Q: What does PET-OMat-S (machine-learned potential) give for TbCuIn (P-62m) (-2.25% (0001) biaxial strain)?
A: The atomic volume is 21.0 Å³/atom.

Experimentally, ZnSe (zinc blende, F-43m) has a highest zone-centre phonon of 205 cm⁻¹ (powder, 300 K, Raman scattering).
Q: What does DFT-PBEsol give for 4H-zinc monoselenide (remark: without LO-TO splitting)?
A: The top zone-centre optical mode is 237 cm-1.

Task: estimate the DFT-PBEsol result for Zn₂PI (R-3m).
Answer: atomic volume 20.3 Å³/atom

Q: What does DFT-PBE give for Pt2TlS3 (P-3m1) (-1.5% biaxial strain in the (0001) plane)?
A: The calculated smallest direct gap is 1.101 eV.

Task: estimate the DFT-PBE result for Er₃Co₆Si₂ (Im-3m).
Answer: formation energy from the elements -0.49 eV per atom

Task: estimate the r²SCAN+rVV10 result for Ti₂S₂SeTe (P3m1) (remark: doubtful: it includes the strain energy of another functional's geometry).
Answer: formation energy from the elements -1.32 eV per atom

Task: estimate the DFT (LDA) result for GaAl₄As₅ (R3m) (-1% (11-20) biaxial strain).
Answer: calculated smallest direct gap 1.150 eV

As measured, MnFeAs (Cu2Sb type, P4/nmm) has an ordered moment of 3.6 μB (for Mn, M(II) site, mainly Mn).
Q: What does AM05 give for MnFeAs (P-62m)?
A: The mean density of states in a window of roughly ±0.2 eV centred on EF is 0.596 states/eV per atom, the spin polarization near the Fermi level is -38.02 % and the largest atomic spin magnetic moment is 2.969 Bohr magnetons.

Measurements on BiScO3 (C2) at ambient pressure find a volume of 13.73 Å³/atom (diffraction).
Q: What does DFT (LDA) give for bismuth scandium oxide (BiScO₃) (P4mm) (P = 4 GPa)?
A: The atomic volume is 13.2 Å³/atom.

Task: estimate the LDA+U result for Ba₂SrTi₃O₉ (Cmm2) (remark: doubtful: this method may have relaxed the cell to another structure than the given one).
Answer: atomic volume 12.2 Å³/atom

Q: What does PET-MAD-S 1.6 (machine-learned potential) give for Ga₃AlAs₄ (Pm) (-2% (001) biaxial strain)?
A: The E_strain is 9.408 meV per atom and the avg. in-plane stress (+ = tension) is -3.414 GPa.

Task: estimate the r²SCAN+rVV10 result for Sr₂HfTaO₆ (P4/mmm).
Answer: mean density of states in a window of roughly ±0.2 eV centred on EF 0.233 states/eV per atom

Task: estimate the DFT-PBEsol result for an atomically thin sheet of SnSb₂Te₄ (both in-plane lattice constants changed by +1%).
Answer: conduction band minimum below the vacuum level 4.43 eV

In experiments on PdSe (P42/mbc), the volume is 19.50 Å³/atom (153 K, diffraction).
Q: What does DFT-PBEsol give for palladium monoselenide (PdSe) (P4₂/m)?
A: The atomic volume is 19.5 Å³/atom.

Experimentally, Ba2ZrTiO6 (alloy, Pm-3m) has a band gap of 3.3 eV (diffuse reflectance).
Task: estimate the HSEsol result for Ba₂ZrTiO₆ (Amm2).
Answer: calculated bandgap energy 4.27 eV

In the lab, V (Im-3m) shows a volume of 13.88 Å³/atom (diffraction).
Task: estimate the revPBE result for bcc vanadium metal.
Answer: atomic volume 13.8 Å³/atom

Q: What does DFT-PBE give for ScInN₂ (P4/mmm) (P = 6 GPa)?
A: The atomic volume is 12.0 Å³/atom.

Task: estimate the PBE0 result for 2H-copper aluminum dioxide (P6₃/mmc).
Answer: calculated smallest direct gap 4.677 eV

Q: What does PBE+D3(BJ) give for BiSbS₂ (P3m1) (+1.2% (0001) biaxial strain)?
A: The atomic volume is 25.9 Å³/atom.

Task: estimate the DFT-PBEsol result for PtPd₄CoSi₃ (Pm).
Answer: atomic volume 13.6 Å³/atom

Q: What does DFT-PBEsol give for Mn₂IrCoGe₂ (P-6m2) (-2% (0001) biaxial strain)?
A: The lattice parameter a is 4.065 angstrom, the c is 5.242 angstrom, the ρ is 11.21 g/cm³, the mean NN distance is 2.396 angstrom, the shortest Mn–neighbor distance in the first coordination shell is 2.494 angstrom and the distance from Mn to its farthest first-shell neighbor is 2.749 angstrom.

Task: estimate the DFT (LDA) result for Ga₈Te₂Se₃S₃ (Cm).
Answer: calculated smallest direct gap 0.735 eV

Task: estimate the DFT-PBEsol result for MgLa₂Ge₂ (P4/mbm) (in the MgY₂Ge₂ lattice).
Answer: mean NN distance 2.728 angstrom and avg. NN distance at the La site (15 neighbors) 3.340 angstrom

Task: estimate the DFT-PBEsol result for Ta3Nb3Si2 (R32).
Answer: atomic volume 16.3 Å³/atom